Relaxed structures from a DFT study of Ta on Al's site in AlSb (F-43m)

They can include metastable forms and reference structures, such as a clean host or a free molecule. Learned potentials proposed many of the starting structures, and made any amorphous part.

A periodic cell (Al26Sb27Ta, atomic moments summing to 1.2 μB), relaxed in r2SCAN+rVV10:
54
Lattice="9.2372 0 -9.2372 0 9.2372 -9.2372 9.2372 9.2372 0" pbc="T T T"
Al 12.229 12.24 -18.413
Al 15.364 15.362 -18.335
Sb 10.554 10.604 -17.167
Sb 17.033 17.032 -17.007
Sb 13.809 13.794 -16.903
Al 12.215 9.342 -15.504
Al 9.306 12.239 -15.493
Al 9.232 6.173 -15.4
Al 6.19 9.247 -15.401
Al 15.42 12.325 -15.359
Al 12.34 15.412 -15.373
Sb 10.794 7.741 -13.876
Sb 7.728 10.814 -13.855
Sb 13.829 10.769 -13.888
Sb 10.806 13.795 -13.909
Sb 16.965 13.852 -13.818
Sb 13.88 16.951 -13.834
Al 9.258 3.059 -12.25
Al 6.184 6.165 -12.296
Al 12.339 6.202 -12.32
Al 3.079 9.249 -12.284
Al 9.247 9.249 -12.316
Al 15.461 9.448 -12.256
Al 12.355 12.327 -12.302
Al 9.393 15.373 -12.342
Sb 10.823 4.649 -10.757
Sb 7.718 7.716 -10.76
Sb 4.63 10.817 -10.753
Sb 10.798 10.787 -10.77
Sb 13.896 13.854 -10.754
Sb 13.928 7.738 -10.746
Sb 7.738 13.908 -10.744
Sb 10.712 17.036 -10.679
Sb 17.191 10.694 -10.522
Al 6.224 3.061 -9.223
Al 3.078 6.175 -9.248
Al 9.253 6.165 -9.225
Al 6.165 9.251 -9.231
Al 12.349 9.274 -9.197
Al 9.286 12.328 -9.195
Sb 7.721 4.648 -7.657
Sb 4.606 7.74 -7.686
Sb 10.797 7.709 -7.681
Sb 7.713 10.787 -7.681
Sb 13.887 10.81 -7.672
Sb 10.806 13.883 -7.675
Al 3.103 3.105 -6.139
Al 6.162 6.203 -6.14
Al 9.285 9.275 -6.127
Sb 4.637 4.657 -4.607
Sb 10.811 10.811 -4.59
Sb 7.736 7.738 -4.549
Al 6.17 3.112 -3.077
Ta 7.872 7.838 -1.358

A periodic cell (Al26Sb27Ta, net moment 2 μB), relaxed in HSE06:
54
Lattice="9.2372 0 -9.2372 0 9.2372 -9.2372 9.2372 9.2372 0" pbc="T T T"
Sb 10.797 10.802 -16.918
Sb 13.85 13.851 -16.937
Sb 16.892 16.887 -16.893
Al 12.326 9.249 -15.386
Sb 10.778 7.706 -13.858
Sb 7.7 10.785 -13.858
Sb 13.857 10.789 -13.855
Sb 10.776 13.851 -13.861
Sb 13.855 16.944 -13.857
Sb 16.937 13.855 -13.848
Al 9.242 3.088 -12.318
Al 6.157 6.161 -12.314
Al 12.317 6.166 -12.318
Al 9.236 9.241 -12.319
Al 15.384 9.247 -12.323
Al 6.162 12.318 -12.315
Al 12.316 12.318 -12.313
Al 9.234 15.375 -12.332
Sb 10.778 4.63 -10.778
Sb 7.698 7.702 -10.778
Sb 13.856 7.704 -10.775
Sb 4.621 10.784 -10.775
Sb 10.777 10.779 -10.777
Sb 16.913 10.806 -10.796
Sb 7.701 13.855 -10.773
Sb 13.862 13.852 -10.773
Sb 10.821 16.886 -10.817
Al 6.154 3.087 -9.229
Al 3.098 6.142 -9.226
Al 9.236 6.16 -9.236
Al 6.157 9.238 -9.238
Al 12.317 9.239 -9.234
Al 9.239 12.312 -9.234
Ta 9.234 18.431 -9.241
Sb 7.695 4.627 -7.694
Sb 4.619 7.705 -7.693
Sb 10.777 7.7 -7.696
Sb 7.697 10.778 -7.695
Sb 13.854 10.783 -7.696
Sb 10.777 13.857 -7.697
Al 3.077 3.08 -6.156
Al 9.236 3.087 -6.158
Al 6.159 6.166 -6.154
Al 12.316 6.157 -6.159
Al 9.238 9.237 -6.154
Al 6.161 12.32 -6.157
Al 6.149 0.012 -6.149
Al 0.007 6.142 -6.14
Sb 4.619 4.622 -4.618
Sb 7.698 7.704 -4.612
Sb 10.776 10.781 -4.615
Al 3.09 0.011 -3.085
Al 3.081 3.087 -0.006
Al 6.141 6.139 -0.006

A periodic cell (Al26Sb27Ta, charge -1, net moment 3 μB), relaxed in HSE06:
54
Lattice="9.2372 0 -9.2372 0 9.2372 -9.2372 9.2372 9.2372 0" pbc="T T T"
Al 12.212 12.207 -18.415
Al 15.38 15.378 -18.267
Sb 10.535 10.56 -17.185
Sb 17.019 17.032 -16.998
Sb 13.789 13.773 -16.921
Al 12.21 9.334 -15.509
Al 9.303 12.207 -15.507
Al 9.222 6.197 -15.407
Al 6.192 9.228 -15.408
Al 15.412 12.327 -15.366
Al 12.337 15.392 -15.379
Sb 10.804 7.73 -13.859
Sb 13.818 10.769 -13.9
Sb 10.793 13.774 -13.927
Sb 7.715 10.807 -13.849
Sb 16.965 13.86 -13.829
Sb 13.872 16.946 -13.842
Al 9.239 3.057 -12.255
Al 6.176 6.162 -12.302
Al 12.361 6.212 -12.288
Al 3.071 9.229 -12.284
Al 9.253 9.252 -12.314
Al 15.456 9.486 -12.263
Al 12.349 12.326 -12.308
Al 6.189 12.366 -12.292
Al 9.453 15.383 -12.332
Sb 10.818 4.642 -10.759
Sb 7.717 7.714 -10.763
Sb 4.634 10.808 -10.765
Sb 10.8 10.791 -10.758
Sb 13.885 13.859 -10.753
Sb 13.96 7.746 -10.731
Sb 7.744 13.944 -10.737
Sb 10.718 17.04 -10.688
Sb 17.152 10.703 -10.562
Al 3.072 6.197 -9.256
Al 6.221 3.057 -9.24
Al 9.258 6.165 -9.222
Al 6.168 9.253 -9.227
Al 12.367 9.272 -9.195
Al 9.281 12.352 -9.199
Sb 7.721 4.641 -7.664
Sb 4.622 7.731 -7.676
Sb 10.802 7.718 -7.678
Sb 7.724 10.791 -7.679
Sb 13.889 10.819 -7.661
Sb 10.81 13.897 -7.669
Al 3.111 3.122 -6.13
Al 6.192 6.212 -6.12
Al 9.287 9.274 -6.111
Sb 4.652 4.669 -4.591
Sb 10.819 10.82 -4.587
Sb 7.75 7.745 -4.521
Ta 7.812 7.793 -1.429

A periodic cell (Al26Sb27Ta, charge -2, net moment 2 μB), relaxed in HSE06 with forces of up to 0.10 eV/Å left:
54
Lattice="9.2372 0 -9.2372 0 9.2372 -9.2372 9.2372 9.2372 0" pbc="T T T"
Al 12.213 12.214 -18.415
Al 15.355 15.427 -18.298
Sb 10.545 10.555 -17.177
Sb 17.037 17.05 -17.029
Sb 13.819 13.767 -16.931
Al 12.237 9.359 -15.482
Al 9.304 12.213 -15.509
Al 9.205 6.214 -15.42
Al 15.413 12.304 -15.354
Al 12.344 15.368 -15.38
Al 15.426 18.449 -15.434
Sb 10.8 7.733 -13.869
Sb 7.701 10.807 -13.862
Sb 10.796 13.764 -13.907
Sb 13.89 10.719 -13.835
Sb 16.967 13.86 -13.835
Sb 13.864 16.953 -13.849
Al 9.435 15.415 -12.356
Al 6.169 6.161 -12.309
Al 12.347 6.224 -12.281
Al 9.248 9.258 -12.322
Al 12.368 12.3 -12.31
Al 6.196 12.377 -12.284
Al 12.282 18.449 -12.282
Al 9.212 3.04 -12.243
Al 15.53 9.417 -12.178
Sb 10.81 4.633 -10.774
Sb 7.715 7.712 -10.763
Sb 4.621 10.807 -10.776
Sb 10.793 10.791 -10.752
Sb 13.879 13.86 -10.75
Sb 13.895 7.755 -10.71
Sb 7.744 13.967 -10.746
Sb 10.679 17.053 -10.673
Sb 17.24 10.699 -10.476
Al 6.231 3.037 -9.268
Al 12.295 15.452 -9.274
Al 9.257 6.152 -9.22
Al 6.162 9.26 -9.227
Al 12.353 9.267 -9.182
Al 9.27 12.372 -9.214
Sb 7.702 4.631 -7.668
Sb 4.613 7.733 -7.679
Sb 10.805 7.703 -7.673
Sb 7.737 10.791 -7.685
Sb 13.883 10.832 -7.665
Sb 10.806 13.91 -7.672
Al 3.112 3.136 -6.127
Al 6.2 6.226 -6.127
Al 9.3 9.264 -6.119
Sb 4.654 4.686 -4.586
Sb 7.779 7.746 -4.571
Sb 10.814 10.832 -4.59
Ta 7.774 7.776 -1.464

A periodic cell (Al26Sb27Ta, charge -2, net moment 4 μB), relaxed in HSE06:
54
Lattice="9.2372 0 -9.2372 0 9.2372 -9.2372 9.2372 9.2372 0" pbc="T T T"
Al 12.205 12.211 -18.389
Al 15.407 15.32 -18.298
Sb 10.531 10.542 -17.19
Sb 16.995 17.016 -17.005
Sb 13.77 13.789 -16.902
Al 12.214 9.329 -15.506
Al 9.332 12.212 -15.514
Al 6.201 9.234 -15.416
Al 15.396 12.334 -15.363
Al 12.338 15.399 -15.38
Al 18.452 15.434 -15.426
Sb 10.809 7.715 -13.865
Sb 7.731 10.815 -13.865
Sb 13.825 10.766 -13.892
Sb 10.819 13.79 -13.946
Sb 16.959 13.873 -13.836
Sb 13.871 16.967 -13.844
Al 6.175 6.177 -12.304
Al 12.379 6.21 -12.283
Al 3.061 9.232 -12.276
Al 9.263 9.258 -12.323
Al 15.469 9.492 -12.251
Al 6.212 12.333 -12.269
Al 12.355 12.333 -12.322
Al 9.415 15.324 -12.315
Al 9.227 3.086 -12.246
Sb 10.827 4.652 -10.751
Sb 7.72 7.73 -10.762
Sb 4.615 10.813 -10.75
Sb 10.821 10.791 -10.77
Sb 13.878 13.875 -10.757
Sb 13.976 7.732 -10.72
Sb 7.742 13.931 -10.74
Sb 10.707 17.017 -10.718
Sb 17.165 10.734 -10.547
Al 12.289 15.435 -9.263
Al 6.23 3.086 -9.25
Al 9.262 6.177 -9.218
Al 6.159 9.257 -9.218
Al 12.38 9.269 -9.206
Al 9.251 12.313 -9.229
Sb 7.729 4.651 -7.653
Sb 4.618 7.715 -7.671
Sb 10.804 7.739 -7.676
Sb 7.709 10.793 -7.66
Sb 13.894 10.832 -7.67
Sb 10.787 13.877 -7.692
Al 3.104 3.127 -6.135
Al 6.198 6.207 -6.101
Al 9.274 9.271 -6.101
Sb 4.665 4.646 -4.577
Sb 10.808 10.832 -4.581
Sb 7.759 7.732 -4.506
Ta 7.805 7.819 -1.434

A periodic cell (Al26Sb27Ta, charge -2, net moment 2 μB), relaxed in HSE06:
54
Lattice="9.2372 0 -9.2372 0 9.2372 -9.2372 9.2372 9.2372 0" pbc="T T T"
Al 12.213 12.213 -18.41
Al 15.35 15.419 -18.298
Sb 10.545 10.556 -17.174
Sb 17.031 17.043 -17.039
Sb 13.815 13.769 -16.924
Al 12.235 9.349 -15.483
Al 9.308 12.213 -15.507
Al 12.343 15.387 -15.38
Al 18.445 15.447 -15.431
Al 15.429 18.447 -15.436
Al 15.412 12.307 -15.35
Sb 10.794 7.726 -13.868
Sb 7.713 10.799 -13.862
Sb 10.801 13.767 -13.91
Sb 13.884 10.72 -13.837
Sb 16.964 13.871 -13.837
Sb 13.867 16.955 -13.846
Al 9.435 15.409 -12.361
Al 6.173 6.171 -12.306
Al 12.35 6.216 -12.282
Al 9.258 9.257 -12.316
Al 12.37 12.305 -12.308
Al 6.197 12.359 -12.283
Al 12.279 18.449 -12.282
Al 9.214 3.052 -12.248
Al 15.517 9.403 -12.187
Sb 10.809 4.635 -10.765
Sb 7.723 7.716 -10.758
Sb 4.62 10.799 -10.767
Sb 13.877 13.872 -10.755
Sb 13.889 7.747 -10.706
Sb 10.797 10.795 -10.747
Sb 7.74 13.97 -10.748
Sb 10.67 17.047 -10.679
Sb 17.206 10.71 -10.513
Al 6.228 3.051 -9.268
Al 12.283 15.447 -9.272
Al 9.266 6.165 -9.214
Al 6.166 9.258 -9.222
Al 12.365 9.272 -9.182
Al 9.269 12.369 -9.212
Sb 7.713 4.636 -7.672
Sb 4.613 7.727 -7.685
Sb 10.807 7.722 -7.67
Sb 7.736 10.793 -7.681
Sb 13.892 10.836 -7.667
Sb 10.811 13.89 -7.667
Al 3.123 3.127 -6.119
Al 6.198 6.218 -6.127
Al 9.296 9.268 -6.109
Sb 4.664 4.678 -4.578
Sb 7.779 7.739 -4.575
Sb 10.813 10.836 -4.587
Ta 7.767 7.784 -1.474

A periodic cell (Al26Sb27Ta, charge +2), relaxed in DD-RSH-CAM:
54
Lattice="9.2372 0 -9.2372 0 9.2372 -9.2372 9.2372 9.2372 0" pbc="T T T"
Sb 10.737 10.766 -16.986
Sb 13.849 13.848 -16.923
Sb 16.874 16.906 -16.865
Sb 13.854 10.809 -13.856
Sb 10.79 13.848 -13.867
Sb 13.854 16.928 -13.857
Sb 10.78 7.711 -13.837
Sb 7.712 10.778 -13.827
Sb 16.925 13.853 -13.844
Al 6.166 6.17 -12.304
Al 9.242 9.233 -12.294
Al 12.305 12.314 -12.304
Sb 10.771 4.648 -10.771
Sb 7.698 7.701 -10.776
Sb 13.842 7.709 -10.78
Sb 4.652 10.779 -10.761
Sb 10.778 10.783 -10.778
Sb 7.707 13.842 -10.768
Sb 13.863 13.85 -10.785
Sb 10.851 16.905 -10.832
Sb 16.96 10.794 -10.743
Ta 9.224 18.369 -9.25
Al 6.128 3.111 -9.172
Al 3.126 6.121 -9.175
Al 9.236 6.179 -9.236
Al 6.181 9.233 -9.229
Al 12.294 9.23 -9.245
Al 9.237 12.295 -9.237
Sb 7.704 4.645 -7.701
Sb 4.637 7.711 -7.691
Sb 10.777 7.7 -7.697
Sb 7.696 10.784 -7.694
Sb 13.82 10.774 -7.709
Sb 10.768 13.839 -7.704
Al 3.08 3.091 -6.153
Al 12.307 6.167 -6.17
Al 9.229 9.23 -6.178
Al 6.171 12.315 -6.165
Al 6.111 0.083 -6.111
Al 9.186 3.105 -6.137
Al 0.057 6.122 -6.111
Al 6.154 6.157 -6.148
Al 3.102 9.212 -6.134
Sb 4.62 4.623 -4.618
Sb 7.697 7.707 -4.629
Sb 10.764 10.773 -4.648
Al 3.129 0.084 -3.122
Al 0.059 3.11 -3.105
Al 6.158 3.092 -3.082
Al 9.192 6.121 -3.12
Al 3.087 6.157 -3.086
Al 6.134 9.213 -3.104
Al 3.104 3.11 -0.058
Al 6.116 6.123 -0.052

A periodic cell (Al26Sb27Ta, charge +1, net moment 1 μB), relaxed in DD-RSH-CAM:
54
Lattice="9.2372 0 -9.2372 0 9.2372 -9.2372 9.2372 9.2372 0" pbc="T T T"
Sb 10.763 10.798 -16.967
Sb 13.832 13.84 -16.935
Sb 16.852 16.879 -16.904
Sb 10.771 7.713 -13.855
Sb 13.855 10.796 -13.855
Sb 10.783 13.852 -13.855
Sb 16.931 13.852 -13.854
Sb 13.856 16.936 -13.856
Sb 7.711 10.779 -13.843
Al 6.166 6.163 -12.31
Al 9.24 9.237 -12.302
Al 12.315 12.317 -12.305
Sb 10.776 4.645 -10.782
Sb 7.699 7.7 -10.775
Sb 13.842 7.707 -10.78
Sb 4.64 10.783 -10.773
Sb 10.779 10.783 -10.775
Sb 16.943 10.815 -10.756
Sb 7.702 13.848 -10.773
Sb 13.874 13.846 -10.775
Sb 10.866 16.887 -10.808
Al 6.15 3.099 -9.195
Al 3.129 6.122 -9.196
Al 9.236 6.167 -9.235
Al 6.168 9.235 -9.234
Al 12.307 9.237 -9.236
Al 9.237 12.306 -9.235
Ta 9.227 18.379 -9.246
Sb 7.7 4.642 -7.686
Sb 4.632 7.71 -7.687
Sb 10.777 7.699 -7.697
Sb 7.694 10.783 -7.695
Sb 13.838 10.783 -7.698
Sb 10.774 13.847 -7.699
Al 12.31 6.161 -6.163
Al 9.233 9.235 -6.171
Al 6.159 12.318 -6.166
Al 6.134 0.05 -6.132
Al 3.075 3.083 -6.149
Al 9.214 3.095 -6.144
Al 0.027 6.139 -6.138
Al 6.16 6.168 -6.141
Al 3.086 9.234 -6.149
Sb 4.62 4.622 -4.619
Sb 7.705 7.713 -4.613
Sb 10.765 10.775 -4.631
Al 3.11 0.052 -3.105
Al 0.032 3.1 -3.094
Al 6.164 3.084 -3.086
Al 9.216 6.139 -3.095
Al 3.08 6.166 -3.093
Al 6.147 9.233 -3.085
Al 3.083 3.092 -0.039
Al 6.107 6.115 -0.034

A periodic cell (Al26Sb27Ta, net moment 2 μB), relaxed in DD-RSH-CAM:
54
Lattice="9.2372 0 -9.2372 0 9.2372 -9.2372 9.2372 9.2372 0" pbc="T T T"
Sb 10.796 10.803 -16.919
Sb 13.85 13.851 -16.937
Sb 16.888 16.885 -16.889
Al 12.325 9.251 -15.387
Sb 10.779 7.707 -13.858
Sb 7.7 10.786 -13.858
Sb 13.857 10.79 -13.855
Sb 10.776 13.851 -13.861
Sb 13.855 16.944 -13.857
Sb 16.937 13.855 -13.848
Al 9.242 3.089 -12.318
Al 6.157 6.161 -12.314
Al 12.317 6.166 -12.318
Al 9.236 9.24 -12.319
Al 15.384 9.249 -12.323
Al 6.162 12.318 -12.315
Al 12.315 12.318 -12.313
Sb 10.778 4.63 -10.778
Sb 7.698 7.702 -10.778
Sb 13.856 7.705 -10.776
Sb 4.621 10.785 -10.774
Sb 10.777 10.778 -10.777
Sb 16.914 10.808 -10.796
Sb 7.701 13.854 -10.773
Sb 13.861 13.852 -10.773
Sb 10.826 16.884 -10.821
Al 6.154 3.087 -9.229
Al 3.099 6.141 -9.225
Al 9.236 6.16 -9.236
Al 6.157 9.238 -9.237
Al 12.317 9.238 -9.234
Al 9.239 12.312 -9.234
Ta 9.234 18.424 -9.242
Sb 7.695 4.627 -7.694
Sb 4.618 7.706 -7.692
Sb 10.777 7.7 -7.696
Sb 7.697 10.778 -7.695
Sb 13.853 10.784 -7.697
Sb 10.777 13.857 -7.697
Al 3.077 3.08 -6.156
Al 9.237 3.087 -6.158
Al 6.159 6.166 -6.155
Al 12.316 6.157 -6.159
Al 9.238 9.236 -6.154
Al 6.161 12.32 -6.158
Al 6.148 0.014 -6.148
Al 0.008 6.142 -6.139
Sb 4.619 4.622 -4.618
Sb 7.697 7.704 -4.611
Sb 10.775 10.781 -4.616
Al 3.091 0.013 -3.087
Al 9.234 6.138 -3.095
Al 3.081 3.087 -0.005
Al 6.14 6.139 -0.007

A periodic cell (Al26Sb27Ta, charge -1, net moment 3 μB), relaxed in DD-RSH-CAM:
54
Lattice="9.2372 0 -9.2372 0 9.2372 -9.2372 9.2372 9.2372 0" pbc="T T T"
Al 12.208 12.208 -18.412
Al 15.388 15.386 -18.272
Sb 10.526 10.554 -17.194
Sb 17.026 17.039 -16.994
Sb 13.793 13.777 -16.93
Al 12.207 9.341 -15.512
Al 9.305 12.208 -15.512
Al 9.221 6.198 -15.404
Al 6.192 9.228 -15.407
Al 15.407 12.326 -15.368
Al 12.335 15.389 -15.38
Sb 10.806 7.733 -13.864
Sb 7.717 10.808 -13.854
Sb 13.823 10.76 -13.896
Sb 10.785 13.778 -13.924
Sb 16.965 13.856 -13.83
Sb 13.87 16.946 -13.843
Al 6.176 6.16 -12.303
Al 12.361 6.217 -12.292
Al 3.071 9.23 -12.283
Al 9.252 9.251 -12.316
Al 15.468 9.485 -12.251
Al 12.348 12.325 -12.313
Al 6.189 12.361 -12.294
Al 9.449 15.39 -12.326
Al 9.238 3.059 -12.248
Sb 10.825 4.643 -10.761
Sb 7.718 7.711 -10.762
Sb 4.63 10.81 -10.762
Sb 10.798 10.789 -10.759
Sb 13.884 13.855 -10.754
Sb 13.954 7.747 -10.732
Sb 7.741 13.935 -10.739
Sb 10.72 17.047 -10.682
Sb 17.172 10.699 -10.542
Al 3.074 6.198 -9.258
Al 6.226 3.058 -9.242
Al 9.257 6.159 -9.223
Al 6.166 9.252 -9.227
Al 12.365 9.271 -9.194
Al 9.282 12.351 -9.198
Sb 7.716 4.642 -7.657
Sb 4.617 7.732 -7.675
Sb 10.799 7.714 -7.681
Sb 7.722 10.79 -7.68
Sb 13.891 10.821 -7.663
Sb 10.81 13.901 -7.669
Al 3.11 3.121 -6.131
Al 6.189 6.217 -6.12
Al 9.288 9.273 -6.114
Sb 4.652 4.667 -4.592
Sb 10.816 10.822 -4.584
Sb 7.75 7.747 -4.527
Ta 7.809 7.787 -1.432

A periodic cell (Al26Sb27Ta, charge -2, net moment 4 μB), relaxed in DD-RSH-CAM:
54
Lattice="9.2372 0 -9.2372 0 9.2372 -9.2372 9.2372 9.2372 0" pbc="T T T"
Al 12.198 12.204 -18.387
Al 15.406 15.323 -18.291
Sb 10.515 10.528 -17.206
Sb 17.003 17.026 -17.007
Sb 13.766 13.785 -16.904
Al 12.207 9.332 -15.512
Al 9.333 12.206 -15.52
Al 6.202 9.235 -15.416
Al 15.396 12.334 -15.362
Al 12.338 15.4 -15.38
Al 18.451 15.434 -15.426
Sb 10.81 7.716 -13.867
Sb 7.733 10.818 -13.865
Sb 13.822 10.762 -13.895
Sb 10.817 13.787 -13.95
Sb 16.961 13.873 -13.835
Sb 13.871 16.968 -13.843
Al 6.176 6.176 -12.303
Al 12.378 6.21 -12.283
Al 3.061 9.233 -12.275
Al 9.263 9.257 -12.323
Al 6.212 12.334 -12.269
Al 12.356 12.333 -12.322
Al 9.422 15.326 -12.316
Al 9.225 3.083 -12.241
Al 15.471 9.497 -12.249
Sb 10.828 4.651 -10.751
Sb 7.72 7.731 -10.761
Sb 10.821 10.792 -10.771
Sb 13.88 13.874 -10.755
Sb 13.978 7.732 -10.72
Sb 4.615 10.816 -10.749
Sb 7.742 13.936 -10.74
Sb 10.705 17.026 -10.709
Sb 17.177 10.726 -10.535
Al 6.234 3.084 -9.252
Al 12.289 15.436 -9.263
Al 9.261 6.175 -9.219
Al 6.159 9.257 -9.218
Al 12.38 9.27 -9.206
Al 9.251 12.314 -9.229
Sb 7.73 4.65 -7.652
Sb 4.615 7.716 -7.67
Sb 10.803 7.739 -7.677
Sb 7.708 10.794 -7.661
Sb 13.896 10.833 -7.67
Sb 10.786 13.878 -7.692
Al 3.104 3.127 -6.136
Al 6.197 6.208 -6.101
Al 9.274 9.272 -6.101
Sb 4.665 4.646 -4.577
Sb 10.807 10.832 -4.58
Sb 7.758 7.733 -4.505
Ta 7.805 7.815 -1.434

A periodic cell (Al26Sb27Ta, charge -2, net moment 2 μB), relaxed in DD-RSH-CAM:
54
Lattice="9.2372 0 -9.2372 0 9.2372 -9.2372 9.2372 9.2372 0" pbc="T T T"
Al 12.208 12.208 -18.412
Al 15.352 15.419 -18.293
Sb 10.531 10.545 -17.189
Sb 17.038 17.049 -17.04
Sb 13.811 13.767 -16.926
Al 12.23 9.35 -15.489
Al 9.306 12.209 -15.512
Al 15.41 12.307 -15.351
Al 12.342 15.386 -15.381
Al 18.444 15.446 -15.43
Al 15.429 18.447 -15.435
Sb 10.795 7.726 -13.869
Sb 7.713 10.8 -13.862
Sb 10.799 13.765 -13.913
Sb 13.88 10.718 -13.841
Sb 16.963 13.87 -13.837
Sb 13.866 16.955 -13.846
Al 9.439 15.409 -12.359
Al 6.173 6.171 -12.306
Al 12.351 6.218 -12.281
Al 9.258 9.257 -12.317
Al 12.369 12.305 -12.31
Al 6.199 12.362 -12.282
Al 12.279 18.448 -12.282
Al 9.213 3.051 -12.246
Al 15.519 9.411 -12.187
Sb 10.809 4.636 -10.766
Sb 7.723 7.716 -10.758
Sb 4.621 10.801 -10.767
Sb 13.877 13.871 -10.755
Sb 13.894 7.749 -10.706
Sb 10.798 10.795 -10.747
Sb 7.741 13.971 -10.745
Sb 10.67 17.054 -10.671
Sb 17.218 10.705 -10.5
Al 6.23 3.05 -9.268
Al 12.284 15.446 -9.273
Al 9.266 6.165 -9.214
Al 6.165 9.257 -9.222
Al 12.366 9.272 -9.182
Al 9.269 12.367 -9.212
Sb 7.712 4.636 -7.671
Sb 4.612 7.727 -7.684
Sb 10.807 7.723 -7.67
Sb 7.735 10.793 -7.681
Sb 13.892 10.837 -7.666
Sb 10.811 13.891 -7.667
Al 3.123 3.128 -6.119
Al 6.199 6.22 -6.125
Al 9.296 9.269 -6.109
Sb 4.664 4.679 -4.577
Sb 7.779 7.741 -4.571
Sb 10.813 10.837 -4.585
Ta 7.768 7.783 -1.473
